orthorhombic CuFe₂S₃; PBE0; Fe spin moment: 3.56 μ_B; vs measured: ordered moment = 3.2 μB (for Fe, roughly)
Fe₂VSn (Fm-3m); PBE+D3; Fe spin moment: 1.32 μ_B; V spin moment: 0.00 μ_B